{"compound": "niobium indium carbide MAX phase", "method": "r2SCAN", "300 K lattice-scattering resistivity in the basal plane [μΩ cm]": 20.20, "c-axis resistivity due to electron-phonon scattering at room temperature [μΩ cm]": 40.68, "electron-phonon coupling constant λ": 0.383, "conduction-electron mean free path at room temperature [nm]": 6.574}
{"compound": "tetragonal InGaAl2N4", "space_group": "P-42m", "method": "LDA", "atomic volume [Å³ per atom]": 11.6}
{"compound": "ScAlN2", "space_group": "P-4m2", "system": "+2% biaxial strain in the (001) plane", "method": "PBEsol", "ε⊥ (normal to the (001) plane) [%]": -2.740}
{"compound": "tetragonal TaTiC2", "space_group": "P-4m2", "method": "r2SCAN", "ρ(300 K) [μΩ cm]": 14.6}
{"compound": "NaCl-type barium monoselenide", "system": "pressure: 1.5 GPa", "experimental value": "BaSe (Fm-3m) at ambient pressure: a = 6.595 Å (quoted experimental value); BaSe (cubic, Fm-3m) at ambient pressure: density 5.02 g/cm³ (298 K)", "method": "PBEsol", "cell parameter a [Å]": 6.475, "density ρ [g/cc]": 5.292, "nearest-neighbor distance averaged over all atoms [Å]": 3.238, "shortest Se–neighbor distance in the first coordination shell [Å]": 3.238, "longest Se–X distance (X = first-shell neighbor) [Å]": 3.238, "volumetric strain [%]": -3.384}
{"compound": "rocksalt lithium chloride", "space_group": "Fm-3m", "system": "pressure: 7.5 GPa", "experimental value": "LiCl (Fm-3m) at ambient pressure: transverse speed of sound 3.058 km/s (298 K), Debye temperature 422 K (calorimetric, limit T to 0 K); LiCl (rock salt, Fm-3m) at ambient pressure: longitudinal speed of sound 5.273 km/s (295 K, Hill average of measured single-crystal constants, ultrasonic pulse)", "method": "PET-OMAD-S (machine-learned potential)", "longitudinal acoustic velocity (polycrystalline average) [km s⁻¹]": 6.623, "polycrystalline transverse sound velocity [km s⁻¹]": 3.586, "elastic Debye temperature θD [K]": 494.7}
{"compound": "carobbiite (potassium fluoride)", "experimental value": "shear modulus 16.4 GPa, Young's modulus 41 GPa, C11 64.9 GPa (cubic, single crystal, 295 K), C12 15.2 GPa (single crystal, 300 K), C44 12.5 GPa (cubic, single crystal, 298 K)", "method": "PET-OMAD-S (machine-learned potential)", "Voigt–Reuss–Hill shear modulus [GPa]": 17.92, "Young's modulus (Voigt–Reuss–Hill average) [GPa]": 45.14, "elastic tensor component C11 [GPa]": 66.08, "elastic tensor component C12 [GPa]": 13.94, "elastic tensor component C44 [GPa]": 13.88, "Γ-point frequency of the computational cell's topmost phonon branch [cm^-1]": 195.6}
{"compound": "InPd2Sb", "space_group": "P-6m2", "system": "on the lattice of InCu2Sb", "method": "PBEsol", "ρλ perpendicular to the c-axis [10⁻¹⁶ Ω m²]": 7.231, "bulk resistivity × MFP, c direction [10⁻¹⁶ Ω m²]": 18.18}
{"compound": "YRu2Si2", "space_group": "I4/mmm", "method": "PBE", "N(E) within ~0.2 eV of EF [states/eV per atom]": 0.513}
{"compound": "wurtzite boron monophosphide", "experimental value": "BP (F-43m): volume 11.68 Å³/atom (diffraction)", "method": "r2SCAN+rVV10", "atomic volume [Å³ per atom]": 11.6}
{"compound": "GaAl3N4", "space_group": "P3m1", "method": "r2SCAN", "atomic volume [Å³ per atom]": 10.7}
{"compound": "GeSi3", "space_group": "P3m1", "method": "PET-OMAD-S (machine-learned potential)", "atomic volume [Å³ per atom]": 20.6}
{"compound": "cubic ordered K0.25Na0.75F", "space_group": "Pm-3m", "method": "PBEsol", "Voigt–Reuss–Hill shear modulus [GPa]": 25.26, "Young's modulus (Voigt–Reuss–Hill average) [GPa]": 63.27, "Γ-point frequency of the computational cell's topmost phonon branch [cm^-1]": 351.7, "Voigt-Reuss-Hill Poisson ratio ν_VRH": 0.252, "longitudinal acoustic velocity (polycrystalline average) [km s⁻¹]": 5.375, "polycrystalline transverse sound velocity [km s⁻¹]": 3.094}
{"compound": "hexagonal SiC (carborundum)", "space_group": "P-6m2", "experimental value": "SiC (phase not stated): formation enthalpy -65.3 kJ/mol (298 K, marked uncertain)", "method": "PBEsol", "E_form [eV per atom]": 0.96}
{"compound": "tetragonal Hf2Ni", "space_group": "I4/mcm", "method": "PBE", "N(E) within ~0.2 eV of EF [states/eV per atom]": 0.988}
{"compound": "hexagonal close-packed calcium metal", "system": "unrelaxed symmetry: Cmcm", "experimental value": "Ca (Fm-3m): volume 43.34 Å³/atom (diffraction)", "method": "MEAM (force field)", "atomic volume [Å³ per atom]": 43.5}
{"compound": "tetragonal SrCu2Si2", "space_group": "I4/mmm", "method": "PET-OMAD-S (machine-learned potential)", "bulk modulus B [GPa]": 86}
{"compound": "NaCl-type tin monoarsenide", "system": "ε_[001] = +1%, uniaxial", "method": "PBEsol", "atomic volume [Å³ per atom]": 23.5}
{"compound": "L10 PdHg", "method": "r2SCAN", "N(E) within ~0.2 eV of EF [states/eV per atom]": 0.256, "mean carrier speed at the Fermi energy [10⁵ m/s]": 10.43, "Voigt–Reuss–Hill shear modulus [GPa]": 32.79, "Young's modulus (Voigt–Reuss–Hill average) [GPa]": 90.73, "elastic tensor component C11 [GPa]": 168.6, "elastic tensor component C12 [GPa]": 99.63}
{"compound": "hexagonal ordered Ta0.5Nb0.5N", "space_group": "P-6m2", "method": "PET-OMat-S (machine-learned potential)", "atomic volume [Å³ per atom]": 11.0}
{"compound": "rutile GeO2", "space_group": "P42/mnm", "experimental value": "volume 9.22 Å³/atom (diffraction)", "method": "PBE", "atomic volume [Å³ per atom]": 9.6}
{"compound": "trigonal TaVC", "space_group": "P3m1", "method": "r2SCAN", "remark": "without LO-TO splitting", "top zone-centre optical mode [cm^-1]": 652}
{"compound": "cubic SrMg3O4", "space_group": "Pm-3m", "method": "PBE+D3(BJ)", "atomic volume [Å³ per atom]": 11.9}
{"compound": "cubic Be5Pt", "space_group": "F-43m", "method": "PET-OMAD-S (machine-learned potential)", "Voigt–Reuss–Hill shear modulus [GPa]": 143.2, "Young's modulus (Voigt–Reuss–Hill average) [GPa]": 333.8, "elastic tensor component C11 [GPa]": 370.9, "elastic tensor component C12 [GPa]": 63.79, "elastic tensor component C44 [GPa]": 136.7, "Voigt-Reuss-Hill Poisson ratio ν_VRH": 0.165}